## MgCd4O5 (I4/m)
LDA results
density of electronic states g(E) within roughly 0.2 eV on either side of the Fermi level: 0.133 states/eV per atom

## Si2CN4 (Aea2), +0.5% biaxial strain in the (001) plane
r²SCAN+D4 results
lowest zone-center optical phonon frequency (negative if imaginary): 105.2 cm⁻¹
direction-averaged optical dielectric constant: 3.350
directionally averaged long-wavelength refractive index: 1.830

## orthorhombic lanthanum yttrium oxide, under 6 GPa
r²SCAN results
remark: without LO-TO splitting
highest optical phonon frequency at Γ: 639 cm⁻¹

## GaTi₃ (#59)
r²SCAN+SOC results
V/N: 16.2 Å3/atom
measured: GaTi3 (P63/mmc): volume 16.54 Å³/atom (diffraction)